Simulation summary

Crystal	Space group	System	experiment	Functional	Volume per atom [Å³/atom]
NbBiSr2O6	P4/mmm	-	-	PBE	16
Ir3Pt	Imm2	-	-	PET-MAD-S 1.6 (machine-learned potential)	15
V2Ti4HfN7	R3m	-	-	PBE	10
L12 Cu3Au	Pm-3m	-	volume = 13.08 Å³/atom (diffraction)	PBE	14
V4Co4Si7	I4/mmm	-	-	PBE	12
tungsten mononitride	Fm-3m	-	WN (P-6m2): volume = 10.23 Å³/atom (diffraction)	PET-OMAD-S (machine-learned potential)	10
antiperovskite AlTi3N	-	-	-	PBEsol	14
Ba2SrZr2SnO9	P3m1	-1% biaxial strain in the (0001) plane	-	PBE	15
NbBi2Y4SbS14	C2/m	-	-	PBE	25
AlY4N5	R-3m	-	-	SevenNet-l3i5 (machine-learned potential)	14
NiSi2	Fm-3m	-	volume = 13.17 Å³/atom (diffraction)	PBE	13
dicalcium ruthenate	Cmce	uniaxially strained by +0.75% along [010]	unstrained Ca2RuO4 (Pbca): volume = 12.69 Å³/atom (diffraction)	PBEsol	12
ordered Mg0.25Cd0.5Zn0.25Te	P3m1	-	-	LDA	31
MgLaHg2	Fm-3m	+2% uniaxial strain along [110]	-	PBE	26
TaSiC2	P3m1	ordered P3m1 structure with 12% unlike-atom pairs	-	PET-OMAD-S (machine-learned potential)	12
ordered Hf0.5Ti0.5NbN2	P2/m	-	-	SevenNet-0 (machine-learned potential)	11